DFT results

compound	symmetry	case	theory	average volume per atom [Å3/atom]	observed
Al3Pt2	P-3m1, #164	-	MACE-MPA-0 (machine-learned potential)	16	-
ordered YGa0.5Al0.5	Fm-3m, #225	-	DFT (LDA)	22	-
AuFrS	Cmcm, #63	-	DFT (PBEsol)	34	-
Hg2SSe	P-4m2	-	Stillinger-Weber (force field)	27	-
2H-NiBaO3	-	+0.75% equibiaxial strain in (10-10)	optB86b-vdW	13	unstrained NiBaO3 (P63/mmc): volume 13.20 Å³/atom (diffraction)
Sc6BiSb2S3	C2/m	-	PET-MAD-S 1.6 (machine-learned potential)	21	-
InTlS	Cmcm, #63	-1.6% equibiaxial strain in (001)	DFT (LDA)	25	-
Cs2SnSe3	Cmcm	-	DFT (r2SCAN)	39	Cs2SnSe3 (C2/m): volume 41.20 Å³/atom (diffraction)